Calculated properties

According to mBJ, K<sub>2</sub>CaC<sub>2</sub>O<sub>6</sub> in R-3m, no. 166 (-1.5% (0001) biaxial strain) has a mean electron effective mass of 1.28 electron masses.

According to PBEsol, Ba5As3H in P63/mcm (on the lattice of Sr5As3H) has a mean distance to the nearest neighbour of 2.997 Å and a mean distance from the Ba site to its first shell of neighbours of 3.343 Å.

At the PBE+D3(BJ) level, WMoS<sub>4</sub> in R3m, no. 160 shows a volume of 17 Å³ per atom.

At the PBEsol level, Hf<sub>2</sub>Li in I4/mmm, no. 139 (using the Hf<sub>2</sub>Ag cell parameters) (remark: without LO-TO splitting) shows a highest zone-center phonon frequency of 388 cm⁻¹.

At the B3LYP level, Zn<sub>2</sub>SiGeN<sub>4</sub> in Pc, no. 7 shows a calculated band gap of 4.6 eV.

According to revPBE+D3(BJ), Sb2SSeTe in R3m (+1.5% biaxial strain parallel to (0001), zero out-of-plane strain) has a mean electron effective mass of 0.33 electron masses.

According to HSE06@PBE, BaNCTeCl in P21/m has a calculated band gap of 3.5 eV.

According to PET-OMat-S (machine-learned potential), GaAl<sub>5</sub>P<sub>3</sub>Sb<sub>3</sub> in Cm, no. 8 (under uniaxial strain of -2% in the [010] direction) has an energy relative to the unstrained cell of 2.570 meV/atom and a uniaxial stress, positive in tension of -1.662 GPa.

According to PBE, Sc<sub>3</sub>InN<sub>4</sub> in Pmmm, no. 47 ([100], [010] shear strain component = +3%) (remark: without LO-TO splitting) has a highest zone-center phonon frequency of 578 cm⁻¹.

According to PBE, HfZr<sub>2</sub>Ni<sub>3</sub> in Amm2, no. 38 has a formation energy of -0.5 eV per atom.

According to r2SCAN, Sr<sub>2</sub>ZrTiO<sub>6</sub> in Fm-3m, no. 225 (-2% (111) biaxial strain) has a lattice constant a of 7.996 Å, a density of 5.336 g/cm³, a mean distance to the nearest neighbour of 2.122 Å, a shortest distance from O to its first shell of neighbours of 1.940 Å, a longest distance from O to its first shell of neighbours of 2.058 Å and a strain normal to the (111) plane of 1.644 %.

At the SevenNet-l3i5 (machine-learned potential) level, Co3PdSi4 in R3 shows a formation energy of -0.5 eV per atom.

At the PET-OMat-S (machine-learned potential) level, HfZrCu2Si4 in P4mm shows a volume of 15 Å³ per atom.

At the r2SCAN level, GaAlAsSb in P3m1, no. 156 (remark: without LO-TO splitting) shows a highest zone-center phonon frequency of 325 cm⁻¹.

According to r²SCAN+D3(BJ), trigonal selenium in P3<sub>1</sub>21, no. 152 (+1% (0001) biaxial strain) has a lowest optical phonon at the zone centre (negative if imaginary) of 103.6 cm⁻¹.

At the PBE level, InGaAsP in P3m1, no. 156 (remark: doubtful: the gap is so narrow that the bands may be crossed or inverted) shows a calculated band gap of 0.1 eV.

According to PBE+D3(BJ), HfSSe in P3m1, no. 156 (-3% (0001) biaxial strain) has a lattice constant a of 3.550 Å, a lattice constant c of 5.975 Å, a density of 7.371 g/cm³, a mean distance to the nearest neighbour of 2.561 Å, a shortest distance from Hf to its first shell of neighbours of 2.518 Å and a longest distance from Hf to its first shell of neighbours of 2.648 Å.

According to PW91, a sheet of Sn2NBr has an electron affinity of 4.8 eV.

At the EAM (force field) level, Fe<sub>4</sub>Co<sub>3</sub>Pt in P4/mmm, no. 123 (remark: doubtful: it relaxed to a cell whose proportions differ from the given one's by over 8%) shows a lowest optical phonon at the zone centre (negative if imaginary) of 81.44 cm⁻¹.

At the SevenNet-l3i5 (machine-learned potential) level, In<sub>6</sub>AlSb<sub>7</sub> in R3, no. 146 shows a formation energy of -0.1 eV per atom.

At the r²SCAN+rVV10 level, HfZr<sub>3</sub>Se<sub>8</sub> in P-4m2, no. 115 shows a volume of 24 Å³ per atom.

According to revPBE, CdCu<sub>3</sub>O<sub>4</sub> in Pm-3m, no. 221 (remark: without LO-TO splitting) has a highest zone-center phonon frequency of 553 cm⁻¹.

In experiments on unstrained LaAlO3 (perovskite, R-3c), the band gap is 5.6 eV. According to r²SCAN0, rhombohedral LAO (-2% (0001) biaxial strain) has a calculated smallest direct gap of 6.463 eV.

At the PBEsol level, a two-dimensional crystal of WSe<sub>2</sub> (tungsten diselenide) shows a mean in-plane Young's modulus of the sheet of 121.1 N/m.

In the lab, AgI (P63mc) shows a highest zone-centre phonon of 112 cm⁻¹ (nanostructure, Raman scattering). According to r2SCAN, beta-silver(I) iodide (remark: without LO-TO splitting) has a highest zone-center phonon frequency of 116 cm⁻¹.

At the PBE level, YSc<sub>2</sub>InN<sub>4</sub> in R3m, no. 160 shows a hole mass (harmonic mean over directions) of 0.422 m_e, a shear modulus (Hill average) of 107.7 GPa, a Young's modulus (Hill average) of 268.6 GPa, an elastic constant C11 of 346.2 GPa and an elastic constant C12 of 102.4 GPa.

According to PBE, BaSrZr<sub>2</sub>O<sub>6</sub> in P4/mmm, no. 123 has a density of 5.636 g/cm³, a mean distance to the nearest neighbour of 2.266 Å, a lattice constant a of 4.201 Å, a lattice constant c of 8.402 Å and a mean distance from the Zr site to its 6 nearest neighbours of 2.101 Å.

At the LDA level, WMoSeTe3 in P3m1 (at 3 GPa) shows a calculated band gap of 0.3 eV.

When unstrained HfO2 (phase not stated) is measured, the band gap is 5.6 eV. According to HSE06@PBE, tetragonal hafnia (-1% (001) biaxial strain) has a calculated band gap of 6.4 eV.

According to PW91, HfCoNiSi<sub>2</sub> in I-4m2, no. 119 has a calculated band gap of 0.0 eV.

Experimentally, MnPt3 (Pm-3m) has a volume of 14.80 Å³/atom (diffraction). At the LDA level, L12 MnPt3 in Pm-3m shows a volume of 14 Å³ per atom.

According to r2SCAN, Ti3W3Al2C4 in P-3m1 has a formation energy of -0.6 eV per atom.